In experiments on CoO (Fm-3m), the formation enthalpy is -239.3 kJ/mol, or -1.24 eV/atom (cubic, 298 K). At the PBE+D3 level, rock salt CoO (remark: D3 may have made this false) shows a ΔHf of -0.64 eV/atom. In the lab, TiCo (Pm-3m) shows a bulk modulus of 154 GPa. According to BLYP, CsCl-type TiCo has a bulk modulus K of 154 GPa.